{"compound": "orthorhombic elemental nitrogen", "space_group": "C222_1", "method": "vdW-DF3-opt1", "lowest optical phonon at the zone centre (negative if imaginary) [cm⁻¹]": 44.81}
{"compound": "hexagonal Zr4In3", "space_group": "P6/mmm", "method": "DFT (PBEsol)", "density [g/cm³]": 7.823, "mean distance to the nearest neighbour [Å]": 2.845, "lattice constant a [Å]": 5.669, "lattice constant c [Å]": 5.409, "mean distance from the Zr site to its first shell of neighbours [Å]": 3.275}
{"compound": "cubic Zr4Rh4Bi3Sb", "space_group": "P-43m", "method": "vdW-DF3-opt1", "energy of mixing from ZrRhSb and ZrRhBi in the F-43m structure [meV/atom]": 1.443}
{"compound": "trigonal Ca2YS3", "space_group": "P-3m1", "method": "AM05", "volume [Å³/atom]": 21.7}
{"compound": "orthorhombic Ga4BSb5", "space_group": "Imm2", "method": "hybrid DFT (HSE06)", "calculated band gap [eV]": 0.66}
{"compound": "rhombohedral KMg2BO3Cl2", "space_group": "R32", "method": "MS-B86bl", "volume [Å³/atom]": 22.7}
{"compound": "cubic Pd7Sn", "space_group": "Fm-3m", "method": "MACE-MPA-0 (machine-learned potential)", "bulk modulus [GPa]": 144}
{"compound": "WMnO4", "space_group": "Cmmm", "method": "hybrid DFT (HSE06)", "largest spin moment on one atom [μB]": 4.311, "observed": "WMnO4 (wolframite, monoclinic P2/c): ordered moment 4.5 μB (for Mn, 9 K, neutron diffraction)"}
{"compound": "tetragonal Co2NiAl", "space_group": "P4/mmm", "method": "MEAM (force field)", "highest zone-centre vibration of the computed cell [cm⁻¹]": 372.4}
{"compound": "orthorhombic BeZn3S2Se2", "space_group": "Amm2", "method": "WC", "mean electron mass [m_e]": 0.17}
{"compound": "YCo2Ni2Sn", "space_group": "Cmmm", "method": "rVV10", "calculated band gap [eV]": 0.00}
{"compound": "hexagonal ScIn3O6", "space_group": "P-6m2", "method": "hybrid DFT (HSE06)", "density [g/cm³]": 6.146, "mean distance to the nearest neighbour [Å]": 2.106, "lattice constant a [Å]": 3.474, "lattice constant c [Å]": 12.55, "mean distance from the In site to its first shell of neighbours [Å]": 2.191}
{"compound": "tetragonal Cs2CdZrO4", "space_group": "I-4", "method": "HSE06+BSE", "refractive index at 589 nm with excitons": 1.966}
{"compound": "trigonal MgCd3S3Se", "space_group": "P3m1", "system": "biaxial ε∥ = +2.4%, (0001) plane", "method": "hybrid DFT (HSE06)", "calculated smallest direct gap [eV]": 2.105}
{"compound": "monoclinic CoNi2Pt3Cu6", "space_group": "C2/m", "method": "DFT (r2SCAN)", "density of states within about 0.4 eV of the Fermi level [states/eV per atom]": 0.611, "spin polarisation near the Fermi level [%]": -38.58, "highest zone-centre vibration of the computed cell [cm⁻¹]": 271.4, "largest spin moment on one atom [μB]": 2.057, "energy of mixing from CoPtCu2 and NiPtCu2 in the R-3m structure [meV/atom]": -0.622}
{"compound": "trigonal MgZn3Se2Te2", "space_group": "P3m1", "system": "P = 4 GPa", "method": "hybrid DFT (HSE06)", "remark": "without LO-TO splitting", "top optical phonon [cm-1]": 335}
{"compound": "trigonal V2O", "space_group": "P-3m1", "system": "in the Ti2O lattice", "method": "DFT (r2SCAN)", "density of states within about 0.2 eV of the Fermi level [states/eV per atom]": 1.355, "mean Fermi velocity [10⁵ m/s]": 2.593}
{"compound": "B1 hafnium(III) nitride", "system": "biaxial ε∥ = -1%, (111) plane", "method": "DFT (PBEsol)", "resistivity from phonons at 300 K (in the basal plane) [μΩ cm]": 10.62, "resistivity from phonons at 300 K (along c) [μΩ cm]": 10.53, "electron-phonon coupling constant λ": 0.692, "electrons' mean free path at 300 K [nm]": 6.351, "observed": "unstrained HfN (Fm-3m): resistivity 32 μΩ cm (300 K); unstrained HfN (rock-salt, Fm-3m): resistivity 33 μΩ cm (bulk, approximate)"}
{"compound": "tetragonal CrCoPd2", "space_group": "P4/mmm", "method": "PBEsol+DMFT", "largest lasting moment of a d shell in the paramagnet [μB]": 4.239, "largest instantaneous moment of a d shell [μB]": 4.341}
{"compound": "orthorhombic Ga3AlAs2Sb2", "space_group": "Pmm2", "system": "biaxial ε∥ = +1.6%, (100) plane", "method": "DFT (r2SCAN)", "energy relative to the unstrained cell [meV/atom]": 5.485, "mean in-plane stress, positive in tension [GPa]": 2.085}
{"compound": "Rb4AuI3", "space_group": "Cmmm", "method": "MACE-MPA-0 (machine-learned potential)", "energy of formation [eV/atom]": -1.30}
{"compound": "hexagonal Ca2PdCuP2", "space_group": "P-6m2", "method": "DFT (r2SCAN)", "remark": "without LO-TO splitting", "top optical phonon [cm-1]": 340}
{"compound": "Zn2Sn", "space_group": "Fm-3m", "method": "hybrid DFT (HSE06)", "calculated band gap [eV]": 0.00}
{"compound": "trigonal In2Al4P3As3", "space_group": "P3m1", "method": "GFN1-xTB (tight binding)", "shear modulus (Hill average) [GPa]": 22.48, "Young's modulus (Hill average) [GPa]": 60.56, "elastic constant C11 [GPa]": 98.15, "elastic constant C12 [GPa]": 54.58, "elastic constant C13 [GPa]": 40.09, "elastic constant C33 [GPa]": 129.2}